S2SeTe3Zr3 (R3) by r2SCAN+D3(BJ) => reflectance R at λ = 589 nm 37.59 %, n(589 nm) 2.137, extinction coefficient k at 589 nm 1.964, n(193 nm) 1.546, extinction coefficient k at 193 nm 1.482
Mg4NiPd2Ag (R-3m) by DFT-r2SCAN => reflectance R at λ = 589 nm 69.30 %, n(589 nm) 1.367, extinction coefficient k at 589 nm 3.494, n(193 nm) 0.984, extinction coefficient k at 193 nm 1.312
ZrCuGe (zirconium copper germanide) (P4/nmm) by N12 => reflectance R at λ = 589 nm 49.92 %, n(589 nm) 3.624, extinction coefficient k at 589 nm 2.750, n(193 nm) 2.129, extinction coefficient k at 193 nm 2.465
intermetallic V3Re5 (P4/mmm) by DFT-PBEsol (remark: doubtful: two programs disagree under PBEsol) => reflectance R at λ = 589 nm 50.34 %, extinction coefficient k at 589 nm 2.584, extinction coefficient k at 193 nm 2.708
Hf2C3 (Cmcm), on the lattice of Hf2B3 by DFT-PBEsol => reflectance R at λ = 589 nm 54.12 %, n(589 nm) 3.548, extinction coefficient k at 589 nm 3.201, n(193 nm) 1.872, extinction coefficient k at 193 nm 2.232
L12 Al3Nb by MVS => reflectance R at λ = 589 nm 60.11 %, n(589 nm) 1.330, extinction coefficient k at 589 nm 2.812, n(193 nm) 2.429, extinction coefficient k at 193 nm 2.748
Pd4Au5 (C2/m) by DFT-PBEsol => reflectance R at λ = 589 nm 62.11 %, extinction coefficient k at 193 nm 1.571
ZnIn2SnSb4 (Pmm2) by SOGGA => reflectance R at λ = 589 nm 42.03 %, n(589 nm) 3.968, extinction coefficient k at 589 nm 1.642, n(193 nm) 0.711, extinction coefficient k at 193 nm 2.045
intermetallic Sc5IrIn4 (P4/mmm) by DFT-PBEsol => reflectance R at λ = 589 nm 54.07 %, n(589 nm) 3.158, extinction coefficient k at 589 nm 3.196, n(193 nm) 0.766, extinction coefficient k at 193 nm 2.317
CaFe7O12 (calcium iron oxide) (Im-3) by DFT-r2SCAN (remark: not the ground state; doubtful) => reflectance R at λ = 589 nm 16.18 %, n(589 nm) 1.987, extinction coefficient k at 589 nm 0.748, n(193 nm) 1.627, extinction coefficient k at 193 nm 1.164
intermetallic Au6InSn (Cmmm), +1.5% shear strain between [100] and [010] by DFT-PBEsol => reflectance R at λ = 589 nm 73.79 %, n(589 nm) 1.879, extinction coefficient k at 589 nm 4.515, n(193 nm) 1.099, extinction coefficient k at 193 nm 1.842
BiInS3Sb2Te3 (Pm) by rev-vdW-DF2 => reflectance R at λ = 589 nm 60.41 %, n(589 nm) 4.595, extinction coefficient k at 589 nm 3.889, n(193 nm) 1.394, extinction coefficient k at 193 nm 1.482
intermetallic CrRh2Pb (I4/mmm) by revTPSS => reflectance R at λ = 589 nm 64.84 %, n(589 nm) 3.934, extinction coefficient k at 589 nm 4.518, n(193 nm) 1.608, extinction coefficient k at 193 nm 1.948
intermetallic Li8Hg (I4/mmm) by DFT-PBEsol => reflectance R at λ = 589 nm 86.32 %, n(589 nm) 0.410, extinction coefficient k at 589 nm 3.162, n(193 nm) 0.614, extinction coefficient k at 193 nm 0.886
Sc4AlInSi4 (scandium aluminum indium silicide) (P4/m) by DFT-PBEsol => reflectance R at λ = 589 nm 52.96 %, n(589 nm) 3.963, extinction coefficient k at 589 nm 3.011, n(193 nm) 1.427, extinction coefficient k at 193 nm 2.657
PbRhO3 (lead rhodium oxide) (P63/mmc) by TPSS => reflectance R at λ = 589 nm 24.14 %, n(589 nm) 2.666, extinction coefficient k at 589 nm 0.786, n(193 nm) 1.442, extinction coefficient k at 193 nm 2.208
CaRuPtSi2 (calcium ruthenium platinum silicide) (I-4m2) by DFT-PBEsol => reflectance R at λ = 589 nm 52.81 %, n(589 nm) 2.597, extinction coefficient k at 589 nm 3.012, n(193 nm) 1.911, extinction coefficient k at 193 nm 1.822
C6Si3Ti2V (P3m1), +2% uniaxial strain along [11-20] by r2SCAN+rVV10 => reflectance R at λ = 589 nm 36.33 %, n(589 nm) 3.876, extinction coefficient k at 589 nm 0.760, n(193 nm) 1.748, extinction coefficient k at 193 nm 1.838
Mg3LiAg2 (P4/mmm) by DFT-r2SCAN => reflectance R at λ = 589 nm 58.93 %, n(589 nm) 2.262, extinction coefficient k at 589 nm 3.375, n(193 nm) 0.464, extinction coefficient k at 193 nm 1.321
Ir4CoAl5 (P4/mmm), -1.2% biaxial strain in the (001) plane by DFT-r2SCAN => reflectance R at λ = 589 nm 46.41 %, n(589 nm) 2.925, extinction coefficient k at 589 nm 2.535, n(193 nm) 2.297, extinction coefficient k at 193 nm 1.367
Hg4SSe3 (Cc) by HSE12 (remark: doubtful: the cells may differ in a second way, such as a distortion that only some of them made, so their differences needn't come from the stated change) => reflectance R at λ = 589 nm 24.98 %
HfPdNiAl (P63mc) by DFT-PBEsol => reflectance R at λ = 589 nm 41.02 %, n(589 nm) 3.243, extinction coefficient k at 589 nm 1.998, n(193 nm) 1.758, extinction coefficient k at 193 nm 2.022
MoCl3 (molybdenum chloride) (Pm-3m), at 1.5 GPa by SCAN => reflectance R at λ = 589 nm 33.67 %, n(589 nm) 0.324, extinction coefficient k at 589 nm 0.450, n(193 nm) 2.229
intermetallic Ti5Co4Al (P4/mmm) by DFT-r2SCAN => reflectance R at λ = 589 nm 49.21 %, n(589 nm) 4.160, extinction coefficient k at 589 nm 2.478, n(193 nm) 1.217, extinction coefficient k at 193 nm 2.228
Lu2O3 (lutetium oxide) (Cmcm), -3% biaxial strain in the (010) plane by DFT-r2SCAN => reflectance R at λ = 589 nm 13.68 %, n(589 nm) 2.174, extinction coefficient k at 589 nm 0.000, n(193 nm) 2.575, extinction coefficient k at 193 nm 0.452; vs measured: unstrained Lu2O3 (Ia-3): refractive index = 1.91 (polycrystal, at 1060 nm, prism method)
cubic Al3Ti, +0.75% biaxial strain in the (001) plane by WC => reflectance R at λ = 589 nm 52.25 %, n(589 nm) 3.270, extinction coefficient k at 589 nm 3.027, n(193 nm) 0.669, extinction coefficient k at 193 nm 3.053
HfTa4C3N (Cm), +0.5% uniaxial strain along [100] by DFT-r2SCAN => reflectance R at λ = 589 nm 59.12 %, n(589 nm) 3.284, extinction coefficient k at 589 nm 3.712, n(193 nm) 2.138, extinction coefficient k at 193 nm 1.829
Pt2Ni (P-3m1) by SOGGA11 => reflectance R at λ = 589 nm 72.26 %, n(589 nm) 2.222, extinction coefficient k at 589 nm 4.654, n(193 nm) 1.512, extinction coefficient k at 193 nm 1.383
Ca2HfNbSe6 (calcium hafnium niobium selenide) (P4/mmm) by DFT-PBEsol => reflectance R at λ = 589 nm 36.60 %, n(589 nm) 2.464, extinction coefficient k at 589 nm 1.883, n(193 nm) 1.652, extinction coefficient k at 193 nm 1.711
Ir3Al (I4/mcm) by DFT-r2SCAN => reflectance R at λ = 589 nm 57.20 %, n(589 nm) 3.796, extinction coefficient k at 589 nm 3.532, n(193 nm) 1.674, extinction coefficient k at 193 nm 1.846
Ba2FePbS6 (barium iron lead sulfide) (P4/mmm) by SCAN => reflectance R at λ = 589 nm 40.86 %, n(589 nm) 1.659, extinction coefficient k at 589 nm 2.038, n(193 nm) 1.796, extinction coefficient k at 193 nm 1.492
Bi2LaAlO6 (P4/mmm) by DFT-r2SCAN => reflectance R at λ = 589 nm 40.07 %, n(589 nm) 3.948, extinction coefficient k at 589 nm 1.367, n(193 nm) 0.545, extinction coefficient k at 193 nm 1.054